First-principles data

compound  symmetry  case  functional  remark  result  measured
triclinic BaSrGdBiO₆  P1̄, #2  -  r2SCAN  the magnetic order is undecided  largest atomic moment 6.83 μB; magnetisation 0.00 T; lead of parallel spins over the best other order 0.0 meV per magnetic atom  -
CuS2Br6  P-1  (100) surface  r2SCAN+rVV10  -  work function 5.9 eV  -
tetragonal TbCoGa₅  P4/mmm, #123  -  PBEsol  -  formation energy -0.5 eV/atom  -
trigonal Ti₈Al₄CN₃  P3̄m1, #164  -  r2SCAN+rVV10  -  formation energy -1.2 eV/atom  -
WMoB2  Amm2  -  r2SCAN  -  shear modulus 209 GPa; Young's modulus 522 GPa  -
tetragonal CuIn₃Sb₂Te₂  P4̄m2, #115  -  HSE06  -  theoretical band gap 0.5 eV  -
tetragonal Hf₄ZrN₅  I4/m, #87  -  r2SCAN with the coupling to phonons  -  Sommerfeld coefficient γ in r2SCAN 12.95 mJ/(mol K²)  -
orthorhombic Sc₂Pt₃Si₂  Pbam, #55  -  r2SCAN  -  volume 16 Å³/atom  volume 15.87 Å³/atom (298 K, diffraction)
trigonal LaAgZnAs₂  P3m1, #156  bands: hse06, direction: fastest, kelvin: 300, field: 100, length: 50, mass: 0.4  ensemble Monte Carlo (on r2SCAN's valleys corrected by HSE06, with an input set by hand)  with an input chosen by hand, with imaginary phonons left out, with the atoms held under strain  maximum drift velocity of electrons 0.55 10⁷ cm/s; field at which electrons reach 90% of their maximum velocity 35 kV/cm; fall of the electrons' velocity between the field of its maximum and twice that field 13 %; drift velocity of electrons at 100 kV/cm 0.49 10⁷ cm/s; mean energy of electrons at 100 kV/cm 0.245 eV; mean velocity of electrons over their first 50 nm at 100 kV/cm 0.72 10⁷ cm/s  -
monoclinic AgZnGaS₃  Cm, #8  -  r2SCAN+rVV10  -  formation energy -0.7 eV/atom  -
K3Pd2O4  Cmcm  -  Meep, on r2SCAN  -  contrast of the mask's dense lines 97.5 %; mask's difference in best focus between two pitches 7.3 nm  -
orthorhombic Cu₂MoO₄  Fddd, #70  (110) slab  r2SCAN+U  perhaps lowered by a distortion  surface energy 0.3 J/m2  -
tetragonal Hf₂NbTe₂  I4/mmm, #139  -  Eliashberg theory (on r2SCAN's linear response, with PBEsol's spin-orbit correction)  -  product of λ and the phonons' mean square energy in r2SCAN, with any correction for spin-orbit coupling 97 meV²; logarithmic mean energy of the phonons that couple 13.4 meV  -
hexagonal TaWSe₄  P6̄m2, #187  -  r2SCAN, for the best-conducting or the mean polarisation  -  photon energy at which transitions between bands give an ε2 of 1 for the best-conducting or the mean polarisation 0.75 eV; energy of the lowest plasmon for the best-conducting or the mean polarisation 0.63 eV  -
hexagonal HfZr  P6̄m2, #187  (0001) slab  r2SCAN  -  surface energy 1.9 J/m2  -
Sr3MgZn3  Imm2  spin-orbit: if heavy  phonons alone in r2SCAN, at 300 K  -  phonon-limited resistivity at 300 K in r2SCAN, with any correction for spin-orbit coupling 48.04 μΩ cm; mean free path of electrons at 300 K in r2SCAN, with any correction for spin-orbit coupling 3.8 nm  -